Computed values

- InSbS3, nanosheet: hybrid DFT (HSE06) calculated band gap 1.57 eV
- Zn3B2Ge3C2 [No. 187], at the lattice parameters of Hg3B2Ge3C2: DFT-PBE calculated band gap 0.00 eV
- YZrCo4 [F-43m], at 15 GPa: DFT-PBEsol calculated band gap 0.00 eV
- Ti7PdSi8 [No. 6]: DFT-PBEsol calculated band gap 0.00 eV
- R-phase BiFeO3: hybrid DFT (HSE06) (remark: not the ground state) calculated band gap 2.78 eV
- NaSn2AsBr2 [No. 187]: DFT-PBEsol calculated band gap 0.00 eV
- GeSi7 [R3], +3.38% shear strain between [1-100] and [0001]: GFN1-xTB (tight binding) calculated band gap 0.00 eV
- SnMoTe4 [P-6m2]: LDA (VWN) calculated band gap 0.00 eV
- Pb2ZrSnO6 [No. 38], +2% isotropic strain within the (001) plane: HSE06@PBE calculated band gap 3.34 eV
- Ru2Cl3Br3 [Amm2], +2.4% biaxial strain in the (001) plane, other dimensions held: rVV10 calculated band gap 0.00 eV
- MgCdGe2O6 [No. 146]: HSE06@PBE calculated band gap 3.87 eV
- Cd3F2Br2Cl2 [Fmmm], -1% uniaxial strain along [001]: DFT (LDA) calculated band gap 2.12 eV
- WSSe [No. 164], shear strain of +1.5% between the [1-100] and [11-20] directions: GW (G₀W₀@PBE) calculated band gap 1.12 eV; vs measured: WSSe (P3m1): optical gap 1.9 eV (film, 1 layer, 0 K, photoluminescence)
- TiSe2O6 [P21/c], +1.6% biaxial strain in the (001) plane: PBE0 calculated band gap 4.67 eV
- Mg2Zn3O5 [Imm2], +1% biaxial strain in the (001) plane, other dimensions held: HSE06@PBE calculated band gap 3.17 eV; vs measured: Zn0.6Mg0.4O (alloy, wurtzite, P63mc): optical gap 4.35 eV (film, 298 K, direct-gap plot, excitonic edge, barrier layer, optical transmittance)
- CuF [No. 186]: r2SCAN0 calculated band gap 2.52 eV
- Li2BiSbF12 [P-1]: HSE06@PBE calculated band gap 5.03 eV
- Ga5BAs6 [No. 156], +3% isotropic strain within the (10-10) plane: HSEsol (remark: doubtful: the gap is so narrow that the bands may be crossed or inverted) calculated band gap 0.11 eV
- MoWS4 [No. 187], +0.8% isotropic strain within the (0001) plane: DFT (LDA) calculated band gap 0.79 eV; vs measured: unstrained MoWS4 (alloy, P63/mmc): band gap 1.4 eV (photoluminescence at ambient conditions)
- Mg3ZnO4 [No. 123]: GW (G₀W₀@PBE) calculated band gap 4.63 eV
- Ni2GeSi [No. 26], +2.4% biaxial (001) strain at constant perpendicular cell length: DFT-PBE calculated band gap 0.00 eV
- C [No. 227]: B3LYP calculated band gap 6.44 eV; vs measured: band gap 5.48 eV (diamond, CVD)
- CuS [No. 131], +3% biaxial (001) strain at constant perpendicular cell length: PBEsol+D3(BJ) calculated band gap 0.00 eV
- SiGe [R3m]: HSEsol calculated band gap 0.91 eV; vs measured: Si0.5Ge0.5 (alloy, amorphous): optical gap 1.45 eV (film, hydrogenated a-Si,Ge:H, about 50 at.% Ge, glow discharge, Tauc plot)
- lanarkite-type Pb2MoO5, under uniaxial strain of +2% in the [010] direction, other dimensions fixed: HSE06@PBE calculated band gap 4.07 eV; vs measured: unstrained Pb2MoO5 (C2/m): band gap 4.25 eV (single crystal, optical absorption edge)
- Al2SeS [P-6m2], +2.4% biaxial strain in the (0001) plane, other dimensions held: GW (G₀W₀@PBE) calculated band gap 2.10 eV
- GeSi2O6 [C2], +1.5% shear strain between [010] and [100]: DFT-PBEsol calculated band gap 4.67 eV
- Zn6WTeN8 [Pm], +1.2% uniaxial strain along [001]: HSE06@PBE calculated band gap 2.50 eV
- MnNiP [No. 189], +1.6% isotropic strain within the (11-20) plane: DFT (r2SCAN) calculated band gap 0.00 eV
- LaGa5Al2O12 [No. 146]: DFT-PBE calculated band gap 2.69 eV
- Ge3Si3N8 [No. 146], at the lattice parameters of Hf3Si3N8: DFT-PBEsol calculated band gap 0.56 eV
- CdZnTe2 [No. 31], +2% isotropic strain within the (001) plane: HSE06@PBE calculated band gap 1.56 eV